GFN1-xTB (tight binding) gives Be3Se4Zn [P-43m] (at 8 GPa) a cell volume per atom of 17.1 Å3/atom.
LDA gives HgTe2Zr [R-3m] (on the lattice of ZrHgSe2) a density of states within about 0.2 eV of the Fermi energy of 0.285 states/eV per atom and an average electron speed at the Fermi level of 5.801 10⁵ m/s.
rev-vdW-DF2 gives AgO2Pd [Pmmm] (+1% biaxial strain in the (001) plane) a density of states within about 0.2 eV of the Fermi energy of 0.425 states/eV per atom, an average electron speed at the Fermi level of 3.269 10⁵ m/s, an energy relative to the unstrained structure of 0.982 meV atom⁻¹ and a half-trace of the in-plane stress tensor (compression negative) of 1.383 GPa.
HSE06 gives wurtzite CdTe [P63mc] (+1.5% biaxial strain in the (11-20) plane) a theoretical smallest valence-to-conduction band gap at the same k-point of 1.403 eV. Experimentally, CdTe (P63mc) has a band gap of 1.47 eV (film, UV-Vis absorption).